Calculated properties

Formula & Space group & Case & observed & Method & Remark & Result \\
\hline
tetragonal MnGeTe2 & I4_1/amd & - & - & r2SCAN+rVV10, averaged at 300 K & - & average hole effective mass 0.23 mₑ \\
monoclinic YCd4O10B3 & Cm & - & - & DFT (r2SCAN) & - & heat of formation -2.2 eV atom⁻¹ \\
monoclinic KNO & C2/m & - & - & HSE06+D3 & - & volume per atom 15 Å³/atom \\
orthorhombic Li2Si7O15 & Aem2 & - & - & r2SCAN+rVV10 & - & volumetric mass density 2.46 g cm⁻³; energy relative to competing phases 19 meV atom⁻¹; E_coh 6.28 eV atom⁻¹ \\
Zn2Se4O9 & C2 & gap: G0W0 & - & the Bethe-Salpeter equation (on r2SCAN's bands) & - & BSE binding energy of the lowest singlet exciton 0.439 eV; first bright exciton energy above S1 0.000 meV; splitting between the lowest singlet and the first non-dark singlet 0.000 meV; total oscillator strength f_tot of the first bright exciton 2.37 per nm³; oscillator strength f of the lowest-energy bright exciton, maximized over light polarization 7.1 per nm³; singlet–triplet exchange splitting of the lowest exciton 1241.0 meV \\
trigonal copper iodide & P3m1 & - & - & r2SCAN+rVV10 & - & net magnetization 0.0 μB per atom \\
tetragonal ZnSrAsF & P4/nmm & - & - & DFT (r2SCAN) & - & volumetric mass density 5.35 g cm⁻³; energy relative to competing phases -18 meV atom⁻¹; E_coh 3.87 eV atom⁻¹ \\
RhIrI4Cl2 & C2 & - & - & r2SCAN, of the electrons alone & - & refractive index anisotropy (Δn) 0.726; refr. index 2.525 \\
Rb4WRe2O12 & C2 & - & - & DFT (r2SCAN) & - & volume per atom 21 Å³/atom \\
tetragonal potassium azide & I4/mcm & temperature: 300, bands: hse06, carriers: holes, doping: 19 & - & r2SCAN's bands fitted to HSE06's (with spin-orbit coupling) & - & HSE06+SOC band gap of the bands used 5.52 eV \\
triclinic HgMgAsO4 & P-1 & - & - & the Bethe-Salpeter equation (on r2SCAN's bands) & - & BSE binding energy of the lowest singlet exciton 0.921 eV; first bright exciton energy above S1 0.000 meV; splitting between the lowest singlet and the first non-dark singlet 0.000 meV; total oscillator strength f_tot of the first bright exciton 2.88 per nm³; oscillator strength f of the lowest-energy bright exciton, maximized over light polarization 8.6 per nm³; singlet–triplet exchange splitting of the lowest exciton 533.3 meV \\
rhombohedral Ta2IrAg3S6 & R-3m & - & - & r2SCAN+rVV10 & - & volumetric mass density 7.82 g cm⁻³; energy relative to competing phases 68 meV atom⁻¹; E_coh 5.05 eV atom⁻¹ \\
orthorhombic AlBe2La & Cmmm & - & - & DFT (r2SCAN) & - & net magnetization 0.0 μB per atom \\
PbSiO4 & I41/amd & - & - & a calculation of effective masses (r2SCAN on HSE06's structure, without spin-orbit coupling) & - & average hole effective mass 3.23 mₑ; electron density-of-states effective mass 0.20 mₑ; effective electron mass mn* in the direction of lowest mass 0.21 mₑ; maximum directional electron effective mass 0.22 mₑ; splitting between the lowest and next conduction bands at the conduction band minimum 2.06 eV; DOS effective mass md* for holes 4.56 mₑ \\
rhombohedral MgCa2TeO6 & R-3 & - & - & a symmetry test for piezoelectricity & - & maximum piezoelectric energy-harvesting FOM (e31,f)²/(ε_0ε_r) 0.0 GPa; hydrostatic piezoelectric charge coefficient 0.0 pC/N; maximum shear piezoelectric coefficient 0.0 pC/N; maximum thickness-shear electromechanical coupling coefficient k² 0.0 % \\
monoclinic HfLi2Br6 & C2/m & - & - & r2SCAN+rVV10 & - & electron density-of-states effective mass 3.03 mₑ; effective electron mass mn* in the direction of lowest mass 1.45 mₑ; maximum directional electron effective mass 2.66 mₑ; splitting between the lowest and next conduction bands at the conduction band minimum 0.28 eV; DOS effective mass md* for holes 2.08 mₑ; lowest hole effective mass in any crystal direction 1.14 mₑ \\
RhAsS & Pca21 & - & - & DFT (r2SCAN) & without LO-TO splitting & highest optical phonon frequency at Γ 386 cm⁻¹ \\
rhombohedral W3Nb5Li5O24 & R3 & - & - & DFT (r2SCAN) & - & volumetric mass density 5.67 g cm⁻³; energy relative to competing phases 12 meV atom⁻¹; E_coh 6.21 eV atom⁻¹ \\
monoclinic CdLiBS3 & Cc & - & - & hybrid DFT (HSE06) & - & calculated min. direct gap 3.97 eV \\
cubic MnV & Pm-3m & - & volume 12.19 Å³/atom (diffraction) & DFT (r2SCAN) & - & volume per atom 13 Å³/atom \\
NaLi3TiO4 & I4/m & gap: G0W0 & - & the Bethe-Salpeter equation (on r2SCAN's bands) & - & BSE binding energy of the lowest singlet exciton 2.378 eV; first bright exciton energy above S1 255 meV; splitting between the lowest singlet and the first non-dark singlet 7 meV; total oscillator strength f_tot of the first bright exciton 0.36 per nm³; oscillator strength f of the lowest-energy bright exciton, maximized over light polarization 0.5 per nm³; singlet–triplet exchange splitting of the lowest exciton 315.4 meV \\
orthorhombic OsSc3C4 & Immm & - & - & DFT (PBEsol) & - & net magnetization 0.0 μB per atom \\
tetragonal TiSiTe & P4/nmm & - & - & DFT (r2SCAN) & - & electrical resistivity due to phonon scattering at 300 K in the direction of highest conductivity, calculated with r²SCAN 12.03 μΩ cm; ρ_max/ρ_min over crystal directions in r2SCAN 15.69; ρph(77 K) from Ziman's formula with r2SCAN 1.76 μΩ cm; temperature coefficient of the phonon-limited resistivity at 300 K in r2SCAN 0.41 % per K; τ_Drude(300 K) 25.9 fs; Drude plasma frequency calculated with r2SCAN 3.29 eV \\
cubic NaRbBr2 & Fd-3m & - & - & r2SCAN, of the electrons alone, at long wavelengths & - & refractive index anisotropy (Δn) 0.000; refr. index 1.618 \\